First-principles data

## C2Cl4N3P in #63, -3% uniaxial strain along [001], other dimensions held
rVV10 results
hole effective mass (harmonic mean over directions): 1.703 m0
elastic strain energy: 2.518 meV atom⁻¹
uniaxial stress (+ tensile, − compressive): -1.582 GPa

## LaYSn2Sb2O12 in #157
TPSS results
electron effective mass: 0.51 m0

## Cs2PbSi in #63
PBEsol results
lowest q = 0 optical phonon frequency ν_opt (minus sign if imaginary): -97.86 cm^-1

## alpha′-CoFe, +3% biaxial strain in the (110) plane
r²SCAN results
average volume per atom: 11.9 Å3/atom
lab value: unstrained CoFe (Pm-3m): volume = 11.66 Å³/atom (diffraction)

## La2AsSe in #69
r2SCAN+SOC results
D(E) averaged from about 0.4 eV below to about 0.4 eV above EF: 0.418 states/eV per atom

## CaScSeS in #160
PBEsol results
enthalpy of formation: -1.95 eV/atom

## VFeCoRh in #47
PBEsol+SOC results
D(E) averaged from about 0.2 eV below to about 0.2 eV above EF: 0.878 states/eV per atom
maximum site-projected spin moment: 1.575 Bohr magnetons
largest single-atom μ_orb (magnitude): 0.054 Bohr magnetons

## Li2Si3O7 in Pbcm, -1.6% uniaxial strain along [100]
r2SCAN+rVV10 results
electron effective mass: 0.54 m0

## gallium(II) selenide in #225
HSE06 results
D(E) averaged from about 0.2 eV below to about 0.2 eV above EF: 0.393 states/eV per atom
mean carrier speed at the Fermi energy: 10.05 10⁵ m/s

## Cs3BiO4 in #44
PBEsol results
enthalpy of formation: -1.30 eV/atom

## SrInAgSSe2 in #63
PBEsol results
average volume per atom: 23.0 Å3/atom

## C4H5F2NO2 in #14, at 4.5 GPa
r²SCAN results
remark: doubtful
hole effective mass (harmonic mean over directions): 7.160 m0

## CsAg2CdF5 in #71
LDA results
enthalpy of formation: -1.80 eV/atom

## Pd2CuSn4 in #166, +1% biaxial strain in the (11-20) plane
PBEsol results
average volume per atom: 20.6 Å3/atom

## MgScZr in I4mm
MS2 results
average volume per atom: 23.3 Å3/atom

## SrMg2Bi2O8 in #148
mBJ results
hole effective mass (harmonic mean over directions): 3.517 m0

## La2CuN3 in #71, +2.4% biaxial strain in the (100) plane
PBEsol results
net spin moment: 0.03 μB/atom

## TiSHBr in #160
r2SCAN+D3(BJ) results
photon energy at which the absorption coefficient reaches 10 μm⁻¹: 1.613 eV
spectral reflectance at 589 nm: 28.89 %
n at 589 nm: 3.257
imaginary part of the refractive index at 589 nm: 0.448
n at 193 nm: 1.453
imaginary part of the refractive index at 193 nm: 1.448

## molybdenum diphosphide in #205
PBEsol+SOC results
D(E) averaged from about 0.4 eV below to about 0.4 eV above EF: 0.888 states/eV per atom
maximum site-projected spin moment: 1.774 Bohr magnetons
largest single-atom μ_orb (magnitude): 0.044 Bohr magnetons

## TaWCo4Al2 in #123
TPSS results
net spin moment: 0.62 μB/atom

## Ba2HfO4 in #139, +1% biaxial strain in the (110) plane
MACE-MPA-0 (machine-learned potential) results
elastic strain energy: 2.279 meV atom⁻¹
average in-plane stress (σxx + σyy)/2 (tensile > 0): 2.087 GPa

## CsLaIn2Cl6 in #146
PBEsol results
theoretical density: 3.265 g/cm3
average nearest-neighbor distance: 2.891 angstrom
lattice parameter a: 7.902 angstrom
lattice constant c: 20.15 angstrom
mean Cs-site bond distance (CN = 6): 3.435 angstrom

## Zr4N2O5 in #108
DD-r2SCANH results
theoretical energy band gap: 3.98 eV

## CoO in F-43m, spins up-up-down-down
r²SCAN results
remark: doubtful
ΔE with respect to the parallel-spin start: -116.5 meV per Co atom

## gallium sesquisulfide in #166, at 1.5 GPa
r2SCAN+D3(BJ) results
(V − V0)/V0: -3.361 %

## PbSnGePAs in #1
PET-MAD-S 1.6 (machine-learned potential) results
remark: without LO-TO splitting
ω_max(Γ): 311 cm^-1

## IBr3 in #2, at 2 GPa
r2SCAN+D3(BJ) results
hole effective mass (harmonic mean over directions): 1.663 m0

## Y4STe5 in #12
PBEsol results
enthalpy of formation: -1.44 eV/atom

## TaCu2 in #227
r²SCAN results
average volume per atom: 13.5 Å3/atom

## VNb2TiN4 in #156
r²SCAN results
enthalpy of formation: -1.35 eV/atom

## Pd2AuTl in #123
r²SCAN results
theoretical energy band gap: 0.00 eV

## NaCl-type neptunium monosulfide, +1.6% biaxial strain in the (001) plane
SevenNet-0 (machine-learned potential) results
elastic strain energy: 6.670 meV atom⁻¹
average in-plane stress (σxx + σyy)/2 (tensile > 0): 3.068 GPa